Calculated properties

Crystal  Space group  Case  Functional  Remark  ε(0)  experiment
KTP-type RbTiPO₅  -  at a pressure of 10 GPa  r²SCAN  -  17  RbTiPO5 (orthorhombic, Pna21) at ambient pressure: static permittivity 13 (single crystal, effective value)
GaAl₃P₄  Pmm2, No. 25  -1.5% (100) biaxial strain  PBEsol  doubtful  11  -
Na₂InGaS₄  Amm2, No. 38  -  PBEsol  -  8  -
6H-SiC  P63mc  started as P63mc  PBEsol  -  11  static permittivity 10 (6H, 300 K)
Ba2AgLiTe2F2  P-4m2  -  PBEsol  -  12  -
Mg₂SnS₄  I-42m, No. 121  -  SG4  -  7  -
Cs₂UO₄ (cesium uranate)  I4/mmm, No. 139  -  r²SCAN+D3(BJ)  -  12  -
Ba₂LaSbO₆  R-3, No. 148  -1% (0001) biaxial strain  PBEsol  -  24  unstrained Ba2LaSbO6 (R-3): static permittivity 15.8 (polycrystal, resonant modes of a filled microwave cavity)
C₁₃H₁₁Br₂N₂Sb  Cm, No. 8  at a pressure of 2 GPa  r²SCAN  -  5  -
rock-salt AgCl  Fm-3m  -  PBEsol  -  12  static permittivity 12.3 (rock salt (B1), at 1 MHz)
Li₂CN₂ (lithium cyanamide)  I4/mmm, No. 139  -0.5% (001) biaxial strain  LDA  -  5  -
BaCaY₄O₈  F-43m, No. 216  -  PBEsol  -  14  -